With HSE06, we obtain for KBaTa2O6 (No. 225) a bulk modulus K of 206 GPa. With GGA-PBEsol, we obtain for CuAgAl10 (No. 12) a volume of 15.7 Å³ per atom. With HSE06, we obtain for Hf2RuSi2 (No. 71) a Θ_D (elastic) of 427.2 K. Calculations on V6WPt (No. 139) with r²SCAN yield a calculated density of 10.42 g/cm³, a mean nearest-neighbour (NN) spacing of 2.580 Å, a lattice parameter a of 4.243 Å, a c lattice constant of 12.12 Å and an avg. 1NN shell distance (V site) of 2.678 Å. Calculations on Sc3In3Ga2N8 (No. 10) with GAM yield a mean high-frequency relative permittivity of 9.467 and a direction-averaged n(0) of 3.077. Calculations on Sr2Co3Ge (No. 166) with GGA-PBEsol yield a c13 of 53.91 GPa, a c33 of 93.44 GPa, a c44 of 17.90 GPa, a highest spin magnetic moment among all atomic sites of 0.863 μB, a Poisson's ratio ν_H in the Hill approximation of 0.352 and a longitudinal sound speed in the polycrystalline material of 4.033 km s⁻¹. Calculations on barium monosulfide (No. 194) with r²SCAN yield a G_H of 22.74 GPa, a Young's modulus (Voigt–Reuss–Hill average) of 58.04 GPa, a c11 of 66.60 GPa, a c12 of 32.46 GPa and a c13 of 23.04 GPa. Calculations on LiZnNO4 (No. 82) with HSE06 yield a calculated density of 3.417 g/cm³, a mean nearest-neighbour (NN) spacing of 1.531 Å, a lattice parameter a of 4.669 Å, a c lattice constant of 6.703 Å and a mean bond length between the N site and its 4 nearest neighbours of 1.360 Å. Calculations on CdN6 (No. 5) with HSE06 yield a volume of 15.7 Å³ per atom. Calculations on MgYIr2Ga2 (No. 164) with LDA yield a density of states within about 0.2 eV of the Fermi energy of 0.306 states/eV per atom. With r²SCAN, we obtain for ScCdAu4 (No. 216) a density of states within about 0.2 eV of the Fermi energy of 0.602 states/eV per atom. With LDA (VWN), we obtain for LiCdIrH6 (No. 216) a theoretical bandgap energy of 3.04 eV. Calculations on PdCuSbO (No. 129) (at the lattice parameters of PdCuAsO) with WC yield a density of states within about 0.2 eV of the Fermi energy of 0.409 states/eV per atom. Calculations on V3Mo3Au2 (R32) (on the lattice of V3Mo3Ni2) with r²SCAN yield a density of states within about 0.2 eV of the Fermi energy of 1.206 states/eV per atom. In the lab, ScRu (Pm-3m) shows a volume of 16.43 Å³/atom (diffraction). With r²SCAN, we obtain for B2 ScRu (No. 221) a volume of 16.3 Å³ per atom. With GGA-PBEsol, we obtain for ScGe2NbO8 (I-4m2) a bulk modulus K of 206 GPa. Calculations on CaLu2S3 (No. 164) with HSE06 yield a density of states within about 0.2 eV of the Fermi energy of 0.240 states/eV per atom. With r²SCAN, we obtain for InAl6P4Sb3 (No. 8) a volume of 24.6 Å³ per atom. With r2SCAN+SOC, we obtain for TaZrV2N4 (No. 25) a volume of 10.1 Å³ per atom. With rVV10, we obtain for SnPtS2Te2 (No. 10) (-2.4% [100] uniaxial strain) (remark: doubtful: it relaxed to a cell whose proportions differ from the given one's by over 8%) a wavenumber of the lowest-lying optical phonon at the Brillouin zone centre (negative if imaginary) of 68.97 cm-1. Calculations on Cu2MoBr6 (No. 148) with HSE06 yield a net magnetization of 0.22 μ_B/atom. Calculations on BaSrHgAs2 (No. 36) with PET-OMat-S (machine-learned potential) yield a formation energy per atom of -0.89 eV/atom. With HSE06, we obtain for LaRhAl5 (No. 123) a theoretical bandgap energy of 0.00 eV. With PET-OMat-S (machine-learned potential), we obtain for Sc4RuCo (No. 97) a wavenumber of the lowest-lying optical phonon at the Brillouin zone centre (negative if imaginary) of 67.64 cm-1. With r²SCAN, we obtain for Na3MoO3F3 (No. 146) (under biaxial strain of -1.5% in the (0001) plane) (remark: without LO-TO splitting) a highest optical phonon frequency at Γ of 926 cm-1. Calculations on TaTiHf4Si4 (No. 83) with HSE06 yield a density of states within about 0.4 eV of the Fermi energy of 0.457 states/eV per atom and a highest Gamma-point phonon wavenumber of the calculated cell of 445.7 cm-1. With LDA, we obtain for scandium orthoaluminate (No. 161) a formation energy per atom of -3.67 eV/atom. With r²SCAN, we obtain for lanthanum orthotantalate (No. 88) a lattice parameter a of 5.408 Å, a c lattice constant of 11.61 Å, a calculated density of 7.510 g/cm³ and a mean nearest-neighbour (NN) spacing of 1.976 Å. In experiments on BN (hexagonal (h-BN), P63/mmc), the smallest direct gap is 6.45 eV (film, doped, 300 K, photocurrent excitation spectroscopy). With DD-r2SCANH, we obtain for w-boron nitride (No. 186) (applied [11-20]–[1-100] shear of +2.25%) a theoretical direct gap E_g,dir of 10.77 eV. Calculations on HfVSe4 (No. 10) with rVV10 yield a formation energy per atom of -0.91 eV/atom. Calculations on BeCdSi2As4 (I-4) (-2.25% uniaxial strain along [001]) with r²SCAN (remark: without LO-TO splitting) yield a highest optical phonon frequency at Γ of 471 cm-1. Calculations on BaSrTe2 (No. 123) with B3PW91 yield a theoretical bandgap energy of 2.80 eV.